Computed values

crystal	space group	case	theory	remark	calculated bandgap energy [eV]	expt.
TiSiO4	I-4	fixed SnSiO4 cell	GGA-PBEsol	-	4.45	-
AlMoN2	P-3m1	at 6 GPa	GGA-PBEsol	-	0.00	-
CaMgAsI	Pmm2	-	mBJ	-	2.09	-
MgSn3O4	Pm	at 2 GPa	HSE06@PBE	-	1.52	-
SiH	P-3m1	-3% biaxial strain in the (0001) plane	GW (G₀W₀@PBE)	-	3.01	-
spinel CoFe2O4	-	-	DFT-LDA	doubtful: the run may have ended in a false, metastable or unconverged electronic or spin state	0.00	-
Ni2VSb	Fm-3m	-	WC	-	0.00	-
rhombohedral LaAlO3	-	fixed DyAlO3 cell	HSE	-	5.41	unstrained LaAlO3 (R-3c): band gap = 5.6 eV (single crystal, optical measurement)
Mg2GeSiN4	I-4	at 10 GPa	GW (G₀W₀@PBE)	-	4.91	-
BiSbSeTe2	P21/m	biaxial ε∥ = +2.4%, (010) plane	HSE06+D3(BJ)	-	0.38	-
GaN	-	-	PBE0@PBE	-	3.58	band gap = 3.4 eV (wurtzite, optical)
Sr2ZnN2	I4/mmm	-	HSE	-	1.71	-
Hf2SSe3	P-3m1	P-3m1 site ordering, fraction of unlike pairs = 12%	HSE06@PBE	-	1.02	Hf2SSe3 (alloy, P-3m1): band gap = 1.35 eV (300 K, optical absorption edge)
NaLaZr2O6	P4/mmm	-	revTPSS	-	3.26	-
hexagonal GeSb4Te7	P-3m1	+1% biaxial strain in the (0001) plane	r²SCAN	doubtful: the gap is so narrow that the bands may be crossed or inverted	0.14	GeSb4Te7 (amorphous): optical gap = 0.5 eV (film, optical transmission)
CaH2O2	-	sheet	HSE06@PBE	-	5.37	-